{"compound": "Li2AgPaS4", "space_group": "P2/m", "method": "r2SCAN meta-GGA", "computed bandgap energy [eV]": 0.59}
{"compound": "CuScCl4", "space_group": "C2/c", "method": "r2SCAN+rVV10", "computed bandgap energy [eV]": 1.83}
{"compound": "KAgPS3", "space_group": "C2/m", "method": "r2SCAN+rVV10", "computed bandgap energy [eV]": 1.88}
{"compound": "L-SbOF", "method": "HSE06 hybrid DFT", "computed bandgap energy [eV]": 4.18}
{"compound": "MnAu4Ga", "space_group": "P-1", "method": "r2SCAN meta-GGA", "computed bandgap energy [eV]": 0.00}
{"compound": "K2SbCl5", "space_group": "P2_1/c", "method": "r2SCAN+rVV10", "computed bandgap energy [eV]": 3.61}
{"compound": "TiIrAl", "space_group": "P6_3/mmc", "method": "r2SCAN meta-GGA", "computed bandgap energy [eV]": 0.00}
{"compound": "Sb2Te3", "space_group": "P-3m1", "method": "HSE06 hybrid DFT", "computed bandgap energy [eV]": 0.56, "observed": "Sb2Te3 (R-3m): band gap 0.28 eV"}